{"compound": "Fe2Co2BC", "space_group": "Pm", "system": "-3% uniaxial strain along [100]", "method": "PBEsol", "d_max from C to its first coordination shell [angstrom]": 1.920, "strain averaged over the two transverse directions [%]": 1.323}
{"compound": "FeGa2S4", "system": "atomically thin sheet, +1.5% biaxial strain in its plane", "method": "PBEsol", "mean distance to the closest neighbouring atom [angstrom]": 2.297, "out-of-plane distance between the outermost atoms [angstrom]": 9.021, "smallest first-neighbour distance of sulfur [angstrom]": 2.231, "d_max from S to its first coordination shell [angstrom]": 2.450}
{"compound": "W4PI", "space_group": "P4mm, #99", "method": "PET-OMAD-S (machine-learned potential)", "remark": "doubtful: it includes the strain energy of another functional's geometry", "ΔHf [eV/atom]": 0.21}
{"compound": "YAlO3", "space_group": "Imma, #74", "method": "HSE06@PBE", "calculated band gap Eg [eV]": 6.30}
{"compound": "bcc In", "system": "started as bcc", "method": "r2SCAN", "density of states within about 0.2 eV of the Fermi energy [states/eV per atom]": 0.440, "average Fermi velocity [10⁵ m/s]": 16.10, "elastic tensor component C11 [GPa]": 38.79, "elastic tensor component C12 [GPa]": 45.07, "elastic tensor component C44 [GPa]": 7.89}
{"compound": "γ-CuTi-type ZrAg", "method": "LDA", "V/N [Å^3/atom]": 18.9, "experimental value": "volume = 19.85 Å³/atom (diffraction)"}
{"compound": "Ga4AlAs5", "space_group": "Cm, #8", "system": "+1% uniaxial strain along [010]", "method": "PW91", "orientationally averaged effective hole mass (harmonic average) [mₑ]": 0.067}
{"compound": "zinc-blende SiGe", "method": "r2SCAN", "V/N [Å^3/atom]": 21.5}
{"compound": "4H-ZnS", "method": "vdW-DF-C09", "calculated Eg^dir [eV]": 2.284, "experimental value": "band gap = 3.85 eV (4H)"}
{"compound": "Ti2Se3S", "system": "atomically thin sheet", "method": "r2SCAN", "electron affinity χ [eV]": 5.70}
{"compound": "ScGaN2", "space_group": "P3m1, #156", "method": "r2SCAN+rVV10", "V/N [Å^3/atom]": 12.9}
{"compound": "NaSrNbBiO6", "space_group": "F-43m", "method": "PBEsol", "ΔHf [eV/atom]": -2.11}
{"compound": "Cd2SeTe", "space_group": "Cm, #8", "system": "-1% biaxial strain in the (001) plane", "method": "HSE06@PBE", "calculated Eg^dir [eV]": 1.100}
{"compound": "AlBN2", "space_group": "P3m1, #156", "system": "at 8 GPa", "method": "GW (G0W0 from PBE)", "calculated Eg^dir [eV]": 6.935}
{"compound": "Ti3Ta3Al2C4", "space_group": "P-3m1, #164", "system": "+1.2% biaxial strain in the (0001) plane", "method": "WC", "density of states within about 0.4 eV of the Fermi energy [states/eV per atom]": 0.304}
{"compound": "CaCd2P2", "space_group": "P-3m1, #164", "system": "at 1.5 GPa", "method": "PBE+D3", "calculated band gap Eg [eV]": 1.08, "experimental value": "CaCd2P2 (P-3m1) at ambient pressure: band gap = 1.58 eV (powder, photoluminescence)"}